Calculated properties

Sr3MoO6 (C2/m) (-1.5% uniaxial strain along [010]) was studied in evGW0@r2SCAN, where its theoretical smallest direct gap equals 4.479 eV. C₁₂H₁₂S₄ (P2₁/c, No. 14) (1 GPa) was studied in HSE06+D3(BJ), where its theoretical smallest direct gap equals 2.270 eV. Ba₃Sn₂O₇ (barium tin oxide) (Cmmm, No. 65) was studied in mBJ, where its theoretical smallest direct gap equals 3.385 eV. Within DSH, Ga₂STe₂ (Imm2, No. 44) is found to have a theoretical smallest direct gap of 2.681 eV. C₆H₆F₈O₆ (C2/c, No. 15) (4 GPa) was studied in LDA, where its theoretical smallest direct gap equals 4.599 eV. Within HSE06+D3, Hf₄S₃Se₇Sn (P3m1, No. 156) (ε = +1.6% along [11̄00], all other strain components zero) is found to have a theoretical smallest direct gap of 1.896 eV, an energy relative to the unstrained cell of 2.310 meV/atom and a uniaxial stress, positive in tension of 1.932 GPa. ordered In₀.₈₇₅Ga₀.₁₂₅P₀.₆₂₅As₀.₃₇₅ (P3m1, No. 156) was studied in M06-2X, where its theoretical smallest direct gap equals 3.525 eV. Within HSE06, Cs₂BaCd₂Se₄ (cesium barium cadmium selenide) (C2/m, No. 12) is found to have a theoretical smallest direct gap of 2.397 eV. Within GW (G0W0@HSE06), ordered InP₀.₈₇₅Sb₀.₁₂₅ (P4̄m2, No. 115) (in the In₈As₇Sb lattice) is found to have a theoretical smallest direct gap of 0.527 eV. Within DSH, C (carbon) (C2/m, No. 12) (ε_[100] = +1%, uniaxial) is found to have a theoretical smallest direct gap of 6.487 eV. Experimentally, unstrained C (Fd-3m) has a smallest direct gap of 7.3 eV (ultraviolet reflectance with Kramers-Kronig analysis). Within TASK, Cs2RbRhO6 (Fm-3m) is found to have a theoretical smallest direct gap of 0.211 eV. SnBr₂ (stannous bromide) (P4₂/mnm, No. 136) was studied in evGW0@PBEsol, where its theoretical smallest direct gap equals 2.649 eV. Measurements on SnBr2 (Pnma) find a band gap of 3.4 eV (powder, 300 K, diffuse reflectance). Within r2SCAN50, SbAlCl6 (C2/m) (+0.5% biaxial strain in the (010) plane) is found to have a theoretical smallest direct gap of 7.140 eV. Al₂InAs₃ (aluminum indium arsenide) (Cmc2₁, No. 36) was studied in HSE06, where its theoretical smallest direct gap equals 2.003 eV. Within TPSSh, ordered Cd₀.₆₂₅Hg₀.₃₇₅S (P3m1, No. 156) (P3m1 configuration, 38% heteroatomic pairs) is found to have a theoretical smallest direct gap of 1.145 eV and a median energy of the optical transitions of 5.793 eV. Within rMS-RPBEl, a 2D sheet of FIPb (uniaxial ΔL/L0 = -1% along the in-plane direction orthogonal to a shortest lattice vector) is found to have a theoretical smallest direct gap of 3.101 eV. Within HSE06, chalcopyrite copper gallium disulfide ((110)-plane biaxial strain: -2.4%) is found to have a theoretical smallest direct gap of 2.325 eV. When unstrained CuGaS2 (chalcopyrite, I-42d) is measured, the band gap is 2.5 eV. Within HSE06, BaMgF₄ (barium magnesium tetrafluoride) (Cmcm, No. 63) (ε_[010] = +3%, uniaxial) is found to have a theoretical smallest direct gap of 9.099 eV, an energy relative to the unstrained cell of 2.098 meV/atom and a uniaxial stress, positive in tension of 1.817 GPa. Measurements on unstrained BaMgF4 (Cmc21) find an optical gap of 9.5 eV (absorption onset from transmission and excitation spectra). Within TM, S (C2/c) (+3% shear strain between [010] and [001]) is found to have a theoretical smallest direct gap of 2.228 eV. Within HSE06, Mg₆TiO₈ (magnesium titanium oxide) (Fm3̄m, No. 225) is found to have a theoretical smallest direct gap of 5.567 eV. Within rSCAN, Sr₂CN₂H₂ (P3̄m1, No. 164) is found to have a theoretical smallest direct gap of 3.943 eV. LiTaIrAl (F-43m) was studied in r²SCAN, where its theoretical smallest direct gap equals 1.600 eV. C₂H₈Cl₂N₄Se₂Zn (P1̄, No. 2) was studied in DD-RSH-CAM, where its theoretical smallest direct gap equals 6.464 eV. Within PBEsol, MgHg₂Zn₃Te₆ (magnesium mercury zinc telluride) (Pmm2, No. 25) is found to have a theoretical smallest direct gap of 0.491 eV. C₄HN₅ (P2₁/c, No. 14) was studied in HSE06+D3(BJ), where its theoretical smallest direct gap equals 5.168 eV. CdZn₆Se₇ (cadmium zinc selenide) (R3m, No. 160) ((0001)-plane biaxial strain: +1.5%) was studied in TASK, where its theoretical smallest direct gap equals 2.376 eV. Ge₂SbScTe₅ (P3m1, No. 156) ((0001)-plane biaxial strain: -1%) was studied in HSE06, where its theoretical smallest direct gap equals 0.682 eV. Within N12-SX, C11H7N (P21) is found to have a theoretical smallest direct gap of 3.571 eV. Within revPBE0, Ba₂Sc₂O₅ (barium scandium oxide) (P4/mmm, No. 123) is found to have a theoretical smallest direct gap of 3.805 eV. Within r2SCAN+D4, C₉H₃Cl₂NO₂S (C2/c, No. 15) (3 GPa) is found to have a theoretical smallest direct gap of 2.784 eV. Ge₂H₆O₂S (Cmcm, No. 63) (ε_[010] = -2.25%, uniaxial) was studied in HSE06+D3, where its theoretical smallest direct gap equals 4.309 eV and its hole mass (harmonic mean over directions) equals 1.552 m_e. Within BLYP, Ag₂Bi₂O₄Se₂Zr (I4/mmm, No. 139) ((001)-plane biaxial strain: +1.5%) is found to have a theoretical smallest direct gap of 0.926 eV.